Computed values

Crystal, Symmetry, Case, Method, Mean atomic volume [Å³ per atom], expt.
CaMn2PdO6, Cmmm, -, r²SCAN+U, 10.7, -
double perovskite LiLa2RuO6, -, -, DFT (r2SCAN), 12.3, volume 12.20 Å³/atom (diffraction)
Al9O3N7, R3m, -, DFT (r2SCAN), 10.2, -
Ge5Sb2Te5, P3m1, -, r²SCAN+D4, 27.6, -
Y2Ti5AlGe2, I4/mmm, -, DFT (PBE), 19.3, -
β-tellurium dioxide, -, -, r²SCAN+D4, 15.4, volume 15.36 Å³/atom (diffraction)
CaFeSi, P4/nmm, -, r²SCAN+rVV10, 19.0, -
loellingite iron diarsenide, -, -, DFT (r2SCAN), 15.0, volume 15.23 Å³/atom (diffraction)
Ge(TeO3)2, P2_1/c, -, r²SCAN+rVV10, 14.8, "volume 14.81 Å³/atom (293 K, diffraction)"
Cs3Zr2Cl9, C2/m, no spin, r²SCAN+rVV10, 29.6, -
SnP2S6, R3, -, DFT (PBE), 27.3, -
LaBiOS2, P4/nmm, -, optB86b-vdW, 22.7, -
NaGaO2, Fd-3m, -, DFT (r2SCAN), 10.0, NaGaO2 (Pna21): volume 13.12 Å³/atom (diffraction)
Li2CrN2, P4_2/nmc, -, DFT (r2SCAN), 9.4, -
SrCdGe, P6_3/mmc, -, DFT (r2SCAN), 27.2, -
CsGa2Cl7, C2, -, DFT (PBE), 45.8, -
Co2NiGe, Cmcm, -, DFT (r2SCAN), 11.3, -
ScCo2B, Fm-3m, -, DFT (PBE), 10.9, -
BaBiAuTe3, Cmcm, -, r²SCAN+rVV10, 32.3, -
TiNbVAl, F-43m, -, DFT (r2SCAN), 16.2, -
Hf5CoIn2, I4/mcm, -, DFT (r2SCAN), 20.6, -
BeCr2O7, P4_2/m, without spin polarization, r²SCAN+U, 24.9, -
YSb3F12, R3m, -, r²SCAN+D3, 17.5, -
Cu2GeTe2Se, Cc, -, r²SCAN+rVV10, 24.6, -